Measurements on NbN (P63/mmc) find a volume of 10.55 Å³/atom (diffraction). With PBEsol, we obtain for anti-NiAs-type NbN an atomic volume of 10.4 A^3/atom.
Calculations on NaYBi6 (P4/mmm) (+2.25% uniaxial strain along [001]) with PBEsol yield an atomic volume of 29.1 A^3/atom.
In experiments on SiSe2 (Ibam), the volume is 28.25 Å³/atom (diffraction). Calculations on SiSe2 (Pa-3) with PET-OMAD-S (machine-learned potential) yield an atomic volume of 19.1 A^3/atom.
Calculations on W2GeSiO8 (Pmmm) with PBEsol yield an atomic volume of 10.1 A^3/atom.
With PBE, we obtain for Sn7Si5 (P3m1) (under biaxial strain of -2% in the (0001) plane) an atomic volume of 28.6 A^3/atom.
With CHGNet 0.3.0 (machine-learned potential), we obtain for NbTa2PS10 (Pmm2) (at 1.5 GPa) (remark: doubtful: the cells may differ in a second way, such as a distortion that only some of them made, so their differences needn't come from the stated change) an atomic volume of 22.1 A^3/atom.
With PBEsol, we obtain for Ti2WNbO8 (Cm) an atomic volume of 11.6 A^3/atom.
As measured, Sn3Pt2 (P63/mmc) has a volume of 21.08 Å³/atom (diffraction). With SevenNet-0 (machine-learned potential), we obtain for Sn3Pt2 (P6_3/mmc) an atomic volume of 22.4 A^3/atom.
With GFN1-xTB (tight binding), we obtain for AlB5P6 (Amm2) an atomic volume of 17.6 A^3/atom.
With LDA, we obtain for HgZnTe2 (P-4m2) an atomic volume of 30.7 A^3/atom.
With PBEsol+D3(BJ), we obtain for AlBN2 (P3m1) (-2% [11-20] uniaxial strain) an atomic volume of 8.0 A^3/atom.
With PBE+U, we obtain for GaNiCsF6 (Imma) an atomic volume of 15.8 A^3/atom.
Calculations on VSiC2 (P6_3mc) (at 5 GPa) with PBEsol yield an atomic volume of 10.6 A^3/atom.
Calculations on Ge3N2P2 (P2_1/m) with PBEsol yield an atomic volume of 16.7 A^3/atom.
Calculations on TiIr2NbO8 (Cmmm) (at 4 GPa) with PBE yield an atomic volume of 11.0 A^3/atom.
Experimentally, unstrained CuNaSe (P4/nmm) has a volume of 19.11 Å³/atom (diffraction). Calculations on CuNaSe (P4/nmm) (+1.2% [110] uniaxial strain) with PET-MAD-S 1.6 (machine-learned potential) yield an atomic volume of 18.7 A^3/atom.
With PET-MAD-S 1.6 (machine-learned potential), we obtain for Ta2Nb3C2N3 (Amm2) (+1% biaxial strain in the (001) plane) an atomic volume of 11.3 A^3/atom.
Calculations on CoNiSi4 (P4/mmm) (-1% uniaxial strain along [001]) with PET-OMat-S (machine-learned potential) yield an atomic volume of 12.9 A^3/atom.
When Ba4Sb2O (I4/mmm) is measured, the volume is 33.55 Å³/atom (diffraction). Calculations on anti-Ruddlesden-Popper Ba4Sb2O (I4/mmm) with PBEsol yield an atomic volume of 35.7 A^3/atom.
Calculations on Mg5Zn3O8 (R3m) (-1% biaxial strain in the (0001) plane) with rigid-ion Morse (force field) yield an atomic volume of 9.3 A^3/atom.
Calculations on Sr3Ni2O5 (Immm) (-1.2% biaxial strain in the (100) plane) with rigid-ion Morse (force field) (remark: doubtful: it relaxed to a cell whose proportions differ from the given one's by over 8%) yield an atomic volume of 14.3 A^3/atom.
Calculations on Ni7PdGe4Si4 (Pm) (under biaxial strain of +2.25% in the (001) plane) with MACE-MPA-0 (machine-learned potential) yield an atomic volume of 13.5 A^3/atom.
With PBEsol, we obtain for Hf2SnBaO6 (P4/mmm) an atomic volume of 14.1 A^3/atom.
With LDA, we obtain for Ge2CO2 (I-4m2) an atomic volume of 11.4 A^3/atom.